Task: estimate the PBE result for Cu3InO2 [Pmma, orthorhombic].
Answer: formation energy per atom -0.39 eV per atom

Task: estimate the PBEsol result for Cd2Hg3SeTe4 [Imm2, orthorhombic].
Answer: formation energy per atom -0.24 eV per atom

Q: What does PET-MAD-S 1.6 (machine-learned potential) give for L12 GaPt3 [Pm-3m, cubic]?
A: The formation energy per atom is -0.47 eV per atom.
Measurements on it find a formation enthalpy of -165 kJ/mol (powder, direct synthesis calorimetry at 1373 K).

Q: What does PBE+D3(BJ) give for NbO4W [Cm, monoclinic]?
A: The formation energy per atom is -2.09 eV per atom.

Task: estimate the PET-OMat-S+D3(BJ) (machine-learned potential) result for 15R-ZnS [R3m].
Answer: formation energy per atom -0.87 eV per atom
Experiment gives ZnS (F-43m) a formation enthalpy of -1.068 eV/atom.

Task: estimate the PBE+rVV10L result for NbO6RuSr2 [P4/mmm, tetragonal] (remark: doubtful: it includes the strain energy of another functional's geometry).
Answer: formation energy per atom -2.42 eV per atom

Q: What does LAK give for RuCoNiGe6 [C2/c] (remark: doubtful: it includes the strain energy of another functional's geometry)?
A: The formation energy per atom is 0.05 eV per atom.

Task: estimate the PBEsol result for MgO3Zn2 [P3m1, trigonal].
Answer: formation energy per atom -1.89 eV per atom

Task: estimate the PBE result for CoMnS4V [Imma, orthorhombic].
Answer: formation energy per atom -0.55 eV per atom

Q: What does MACE-MPA-0+D3(BJ) (machine-learned potential) give for InN4Y3 [C2/c, monoclinic]?
A: The formation energy per atom is -1.38 eV per atom.

Q: What does PBEsol give for AuInSe2 [P3m1, trigonal]?
A: The formation energy per atom is -0.21 eV per atom.

Task: estimate the MACE-MPA-0 (machine-learned potential) result for SnSi4Ge11 [Pm].
Answer: formation energy per atom 0.03 eV per atom